Calculated properties

When monoclinic Zn₃Cd₂MgO₆ [Cm] (biaxially strained by +3.6% in the (100) plane) is calculated with HSE06@PBE, the theoretical direct gap Eg,dir is 2.025 eV.
When marcasite-type OsP₂ (+2% uniaxial deformation along [100], cell otherwise fixed) is calculated with PBEsol (remark: without LO-TO splitting), the maximum zone-center phonon frequency (no LO-TO splitting) is 524 cm⁻¹.
When Ba4Zr3SnO12 [P4/mmm] is calculated with r2SCAN, the conduction-band effective mass is 0.59 mₑ.
We ran HSE06@PBE on tetragonal Al₂PSb [P-4m2] ([110], [001] shear strain component = +3.6%) and found that its theoretical VBM–CBM gap is 1.1 eV.
We ran PBE on FeBC [P-6m2] and found that its magnetic moment per atom is 0.9 μ_B/atom.
We ran mBJ on orthorhombic GeSiO₄ [Cmmm] ((001) in-plane biaxial strain of +1.5%, no out-of-plane cell relaxation) and found that its theoretical VBM–CBM gap is 4.0 eV.
When a nanosheet of CuTe (+3% in-plane biaxial strain) is calculated with PBE, the frequency of the lowest Γ-point optical mode (negative values denote imaginary frequencies) is 70.52 cm⁻¹.
When SnPtS4 [P-3m1] is calculated with LDA (remark: doubtful: it includes the strain energy of another functional's geometry), the enthalpy of formation is -0.5 eV atom⁻¹.
When Ge6SiC5 [Cm] is calculated with r2SCAN, the enthalpy of formation is 0.7 eV atom⁻¹.
We ran PBE on hexagonal Cu₄Hf₃Ge₂ [P-62m] and found that its theoretical VBM–CBM gap is 0.0 eV.
We ran r2SCAN on a nanosheet of GeSSe (-0.8% in-plane biaxial strain) and found that its ΔE vs. the undeformed cell is 1.826 meV per atom and its average in-plane stress (tensile positive) is -0.977 N/m.
When tetragonal NbVC₂ [P4/mmm] is calculated with WC, the mean density of states in a window of roughly ±0.4 eV centred on EF is 0.512 states/eV per atom.
When orthorhombic GaIn₃As₄ [Amm2] is calculated with PBEsol (remark: doubtful), the Debye characteristic temperature from elastic data is 247.5 K.
When NbFe6Ge6 [P6/mmm] (spins ferromagnetic) is calculated with revPBE, the volume per atom is 14 Å³/atom. Experimentally, NbFe6Ge6 (P6/mmm) has a volume of 13.40 Å³/atom (diffraction).
We ran PBEsol on hexagonal TaP [P6₃/mmc] (external pressure of 7.5 GPa) (remark: without LO-TO splitting) and found that its maximum zone-center phonon frequency (no LO-TO splitting) is 452 cm⁻¹. Experiment gives TaP (I41md) at ambient pressure a highest zone-centre phonon of 411 cm⁻¹ (single crystal, Raman at room temperature).
We ran PBEsol on rhombohedral Mn₄LiO₈ [R-3m] (uniaxial [0001] strain of -1%) and found that its theoretical VBM–CBM gap is 0.0 eV.